DFT results

| Compound | Space group | Method | Calculated band gap [eV] | experiment |
|---|---|---|---|---|
| SbAs3Te6 | Cm | HSE06 | 0.71 | - |
| scheelite-type PbWO4 | - | r2SCANh | 4.39 | band gap = 3.9 eV (scheelite) |
| Li4(OH)3Cl | P21/m | r2SCAN+rVV10 | 5.34 | - |
| Mg2ZnN2 | I4/mmm | r²SCAN | 1.79 | - |
| Y2SbTe | P4/mmm | r²SCAN | 0.00 | - |
| CdSb2O6 | P-31m | HSE06 | 3.53 | band gap = 3.48 eV (powder, diffuse reflectance) |
| pyrite-type MgTe2 | Pa-3 | HSE06 | 1.89 | - |
| ordered ZnSe0.25S0.75 | P-43m | HSE06 | 3.03 | - |